First-principles data

crystal  symmetry  system  theory  remark  volume [Å³/atom]  measured
SnSTe  F-43m, cubic  -  revTPSS  -  28.6  -
FeCoNi2  I4/mmm, tetragonal  +2.4% biaxial strain in the (001) plane  PET-OMat-S (machine-learned potential)  -  11.3  -
Ge5S7  C2/m, monoclinic  -  DFT (PBEsol)  -  19.1  -
Ti6O  P-31c, trigonal  +1.2% biaxial strain in the (10-10) plane  DFT (PBEsol)  -  14.9  unstrained Ti6O (P-31c): volume = 15.49 Å³/atom (diffraction)
Pd4CdO8  R-3m  -  DFT (r2SCAN)  -  13.8  -
Cd2HfZrN4  Cmmm, orthorhombic  -  DFT (r2SCAN)  -  12.5  -
CoPd3Ni4  I4/mmm, tetragonal  -  DFT (r2SCAN)  -  12.4  -
LuMn4Cu3O12  Im-3  -  DFT (PBEsol)  doubtful  9.2  -